DFT results

YScIn₂N₄ (R3m), +3% biaxial strain parallel to (0001), zero out-of-plane strain / r2SCAN meta-GGA / calculated smallest direct gap: 1.321 eV
L12 Ag₃In / DFT (PBEsol) / lowest optical phonon at the zone centre (negative if imaginary): 97.20 cm⁻¹
orthorhombic Cu2GeSe3 (Imm2), +1.5% uniaxial strain along [010] / DFT (PBEsol) / volume: 21.4 Å³ per atom [expt.: unstrained Cu2GeSe3 (Cc): volume 21.48 Å³/atom (293 K, diffraction)]
γ-Ti3O5 (C2/c), +4.5% shear strain between [010] and [100] / r2SCAN meta-GGA (remark: doubtful: the average over energy may be far from the value at the Fermi level itself, and can even change the other way) / density of states within about 0.4 eV of the Fermi level: 0.677 states/eV per atom
PbFCl, two-dimensional (2D) nanosheet / GLLB-SC / mean electron mass: 0.60 electron masses
Na₂InScSe₄ (I4̄) / r2SCAN meta-GGA / calculated band gap: 2.53 eV
RhCo₇ (P6̄m2), (112̄0) plane strained biaxially by -2.4% / HSE06 hybrid DFT / net moment: 1.81 μB per atom
Li₂CdSiSe₃Te (Cm), under an applied pressure of 0.5 GPa / DFT (PBEsol) / lattice constant a: 8.298 Å / lattice constant b: 8.121 Å / lattice constant c: 7.067 Å / density: 4.390 g/cm³ / mean distance to the nearest neighbour: 2.408 Å / mean distance from the Li site to its 4 nearest neighbours: 2.536 Å
CaCuBi (P4/nmm) / HSE06 hybrid DFT / calculated band gap: 0.00 eV
Ga2AlB2As5 (R3m), R3m order with 40% unlike pairs / SevenNet-0 (machine-learned potential) / volume: 19.2 Å³ per atom
BaSr₂CdSb₂O (I4mm) / DFT-LDA / density of states within about 0.2 eV of the Fermi level: 0.247 states/eV per atom
Co₃Pt₅ (P4/mmm) / DFT-LDA / net moment: 0.91 μB per atom
Nb₃Au (Pm3̄n), (111) plane strained biaxially by +1.5% / MACE-MPA-0 (machine-learned potential) / energy relative to the unstrained cell: 5.450 meV/atom / mean in-plane stress, positive in tension: 3.234 GPa
TiNbRu₂Co₂ (Imm2), (010) plane strained biaxially by +0.75% / r2SCAN meta-GGA / density of states within about 0.2 eV of the Fermi level: 1.181 states/eV per atom / energy relative to the unstrained cell: 1.807 meV/atom / mean in-plane stress, positive in tension: 2.811 GPa
Ba₃Ti₂O₇ (Imm2), (010) plane strained biaxially by -1% / SG4 / volume: 13.8 Å³ per atom
C₃I₃P₃ (R3̄c), under an applied pressure of 3 GPa / SOGGA / calculated band gap: 1.16 eV